How well do first-principles methods describe PbCl2-type BaI2?

Cohesive energy. Experiment gives 3.55 eV per atom (heats of formation). Calculations give 3.61 eV/atom with r2SCAN meta-GGA, 3.77 eV/atom with diffusion Monte Carlo, on the r²SCAN+rVV10 structure, 3.32 eV/atom with DFT (PBE), 3.81 eV/atom with r²SCAN+rVV10, 3.68 eV/atom with AFQMC, on the r²SCAN+rVV10 structure and 3.5 eV/atom with RPA, on the r²SCAN+rVV10 structure.

Volume. In the lab it is 42.18 Å³/atom (diffraction). Calculations give 38.66 Å³/atom with DFT-LDA, 42.07 Å³/atom with r²SCAN+D3(BJ), 43.22 Å³/atom with r2SCAN meta-GGA, 43.13 Å³/atom with r²SCANh, 38.17 Å³/atom with PET-OMAD-S+D3(BJ) (machine-learned potential), 44.4 Å³/atom with SevenNet-0 (machine-learned potential), 43.3 Å³/atom with PBE0, 42.79 Å³/atom with PET-MAD (a learned potential that was trained on r²SCAN), at its own relaxed structure and not DFT's, 46.35 Å³/atom with vdW-DF2, 40.47 Å³/atom with DFT (PBEsol), 42.57 Å³/atom with rVV10, 41.22 Å³/atom with revPBE+D3, 43.45 Å³/atom with HSE06 hybrid DFT and 43.99 Å³/atom with DFT (PBE).

Density. Measurements give 5.15 g/cm³ (C23), 5.1 g/cm³ (298 K) and 5.236 g/cm³ (orthorhombic). Calculations give 4.99 g/cm³ with HSE06 hybrid DFT, 5.316 g/cm³ with DFT (PBEsol), 5.146 g/cm³ with r²SCAN+D3(BJ), 4.92 g/cm³ with DFT (PBE), 5.239 g/cm³ with PBE+D3(BJ), 5.01 g/cm³ with r2SCAN meta-GGA, 5.19 g/cm³ with r²SCAN+rVV10 and 5.25 g/cm³ with optB86b-vdW.

Formation energy. Experiment gives -602 kJ/mol, or -2.08 eV/atom (formation enthalpy, 298 K) and -144.5 kcal/mol, or -2.089 eV/atom (formation enthalpy, 298 K). Calculations give -2.096 eV/atom with HSE06+D3, -1.846 eV/atom with DFT-LDA, -2.049 eV/atom with PBE0, -1.928 eV/atom with MS2, -2.106 eV/atom with r²SCAN+D3, -1.82 eV/atom with DFT (PBE), -1.798 eV/atom with MACE-MPA-0 (a learned potential that was trained on PBE), at its own relaxed structure and not DFT's, -2.072 eV/atom with r²SCAN, corrected for spin-orbit coupling, -1.982 eV/atom with SevenNet-0 (machine-learned potential), -1.873 eV/atom with rev-vdW-DF2, -1.825 eV/atom with DFT (PBEsol), -1.781 eV/atom with AM05, -2.021 eV/atom with HSE06 hybrid DFT and -2.116 eV/atom with PET-MAD (a learned potential that was trained on r²SCAN), at its own relaxed structure and not DFT's.